Computed values

Experiment gives WS2 (R3m) an optical gap of 1.95 eV (film, 1 layer, 295 K, micro-photoluminescence peak). A 2D sheet of rhombohedral WS2 (2L) was studied in HSE06 hybrid DFT, where its calculated band gap equals 1.99 eV.
Within HSE06 hybrid DFT, a (11-20) surface slab of Ga2NAs (~7 Å thick, indexed on the ordered crystal's axes) is found to have a calculated band gap of 1.28 eV.
Within DFT (PBEsol), intermetallic WRh3 (0001) [P6_3/mmc] (4.3 Å thick) is found to have a calculated band gap of 0.00 eV.
Within WC, InGa3Al2As5N [Cm] is found to have a calculated band gap of 0.00 eV.
Within MS2, a 2D sheet of silver copper fluoride AgCuF4 [P2_1/c] (1L) is found to have a calculated band gap of 0.19 eV.
Experiment gives HfSe2 (P-3m1) a band gap of 1.13 eV (1T octahedral layered). Within HSE06@PBE, 1T-HfSe2 is found to have a calculated band gap of 1.01 eV.
Experimentally, V2O5 (Pmmn) has a band gap of 2.1 eV. alpha-V2O5 [Pmmn] was studied in DFT-LDA, where its calculated band gap equals 1.58 eV.
HfZrSi2O8 [I-4m2] was studied in rSCAN, where its calculated band gap equals 5.46 eV.
ordered Sc0.5Al0.25In0.25N [Cmmm] was studied in SCAN, where its calculated band gap equals 1.33 eV.
In experiments on Lu2O3 (Ia-3), the band gap is 5.5 eV (optical edge). Within HSE06@PBE, the lutetium oxide Lu2O3 [P-3m1] is found to have a calculated band gap of 6.09 eV.
Experiment gives Si0.5Ge0.5 (alloy, amorphous) an optical gap of 1.45 eV (film, hydrogenated a-Si,Ge:H, about 50 at.% Ge, glow discharge, Tauc plot). Within HSE06@PBE, 2H-Si0.5Ge0.5 (11-20) (7.8 Å layer with hydrogen surface passivation) is found to have a calculated band gap of 2.30 eV.
Within DFT (PBEsol), ordered Cd0.2Zn0.8Te [Cm] is found to have a calculated band gap of 0.89 eV.
In experiments on bulk AgCl (Fm-3m), the band gap is 3.2 eV (298 K). Within PBE0@PBE, the (001) surface of rock-salt AgCl [Fm-3m] (5.4 Å film) is found to have a calculated band gap of 3.59 eV.
Within HSE06@PBE, the (010) surface plane of lithium calcium gallium arsenide LiCa4GaAs4 [Cm] (4.2 Å thick) is found to have a calculated band gap of 1.67 eV.
Within DFT (PBEsol), the tantalum tungsten oxide TaWO4 [Cmmm] is found to have a calculated band gap of 0.00 eV.
When bulk Hf2InC (211 MAX phase, P63/mmc) is measured, the band gap is 0 eV (a metal, no gap). Hf2InC MAX phase (10-10) [P6_3/mmc] (14.4 Å thick) was studied in vdW-DF-cx, where its calculated band gap equals 0.00 eV.
Within DFT (PBEsol), ordered In0.3Ga0.3Al0.4Sb [Pm] is found to have a calculated band gap of 0.21 eV.
Within DFT-LDA, SnMoSe2S2 [Pm] is found to have a calculated band gap of 0.00 eV.
Experiment gives bulk GeO2 (hexagonal, quartz type, P3121) a band gap of 6.6 eV. hexagonal GeO2 (0001) (5.6 Å thick) was studied in HSE06@PBE, where its calculated band gap equals 3.92 eV.
The (110) surface of TiAu2 [I4/mmm] (7.2 Å film) was studied in DFT (PBEsol), where its calculated band gap equals 0.00 eV.
Within DFT (PBE), PbSiCSn [Cm] is found to have a calculated band gap of 0.00 eV.
Measurements on BN (R3m) find an optical gap of 5.95 eV (3-layer polytype, 8 K, micro-photoluminescence). Within rSCAN, rhombohedral BN is found to have a calculated band gap of 4.59 eV.
Within r2SCAN meta-GGA, SrPbHfTiO6 [Pmmm] is found to have a calculated band gap of 2.68 eV.
As measured, W0.5Mo0.5Se2 (monolayer, P63/mmc) has an optical gap of 1.57 eV (monolayer, 300 K, photoluminescence). Within rev-vdW-DF2, ordered W0.5Mo0.5Se2 [C2/m] is found to have a calculated band gap of 0.90 eV.